DFT results

At the AM05+SOC level, L10 iron palladium shows a magnetic moment of 1.66 μB per atom. Measurements on FePd (alloy, Fm-3m) find a saturation moment per atom of 1.685 μB (magnetic induction).
According to revTPSS, fcc cobalt has a magnetic moment of 1.66 μB per atom. Measurements on Co (Fm-3m) find a saturation moment per atom of 1.7 μB (fcc, bulk phase value).
At the PBE level, tetragonal KNiF3 (potassium nickel trifluoride) (P4/mmm) shows a magnetic moment of 0.00 μB per atom.
According to r2SCAN, rhombohedral CaP2Cr2O8 (R-3) has a magnetic moment of 0.61 μB per atom.